Simulation summary

Li5O12Ru4 (P2/m); a learned potential, on slabs that it relaxed and DFT didn't; average surface energy of the equilibrium crystal shape from slabs relaxed with a machine-learned potential rather than DFT 0.76 J/m^2; fractional contribution of the dominant facet family to the Wulff surface area, using MLFF-relaxed rather than DFT-relaxed slabs 38 %; equilibrium crystal shape (ECS) flatness (slabs relaxed by ML potential, not DFT) 1.84; equilibrium crystal shape (ECS) elongation from MLFF-relaxed slabs without DFT relaxation 1.13; Wulff shape sphericity (MLIP-relaxed slabs, no DFT relaxation) 0.86
Y2CdF8 (P21/c); DD-r2SCANH with spin-orbit coupling; bandgap difference (lowest direct − fundamental, DD-r2SCANH) 0.00 eV
Hf4In2AlN2 (P63/mmc); r2SCAN+rVV10; volume per atom 17 Å³/atom
AlI7Mn3(0001) surface (R-3); r2SCAN+U+rVV10; IP 5.4 eV
Au4Ir15Ni8 (C2/m); r2SCAN (remark: the magnetic order is undecided); highest magnetic moment on any atom 0.78 μ_B; μ_0M_s 0.20 T; abs(P(E_F)) 27 %; energy of the lowest non-ferromagnetic order relative to the ferromagnetic state 0.0 meV per magnetic atom
BaTc28Ti30 (P4/mmm); r2SCAN; volume per atom 16 Å³/atom
Pd2Ti (Immm); r2SCAN; calculated density 9.51 g/cc; ΔE vs. competing phases -11 meV/atom; cohesive energy E_c 4.94 eV per atom; total density of states (TDOS) at E_F 0.46 per eV per atom
AsCsNa2 (Pmmn); r2SCAN+rVV10; formation energy from the elements -0.5 eV per atom
AlCuLi2 (F-43m); r2SCAN; shear elastic modulus 37 GPa; Young's modulus E 91 GPa
InBO3 (indium(III) borate) (P-62c); r2SCAN; bulk elastic modulus 123 GPa; vs experiment: InBO3 (R-3c): bulk modulus 158 GPa (synchrotron powder XRD in a diamond anvil cell at room temperature)
IMg12SbTe10 (P-42m); HSE06; calculated band gap including spin-orbit coupling 2.66 eV
Fe4Sb3Sn (Amm2); r2SCAN; volume per atom 21 Å³/atom
ThNF (R-3m); r2SCAN+rVV10; bulk elastic modulus 133 GPa
As2Er2NiRh (P-6m2); r2SCAN+rVV10; formation energy from the elements -1.2 eV per atom
Al2S2Si (P-3m1); HSE06; calculated band-gap energy 1.0 eV
BaK12S25SbY13 (P1); HSE06; calculated band gap including spin-orbit coupling 2.00 eV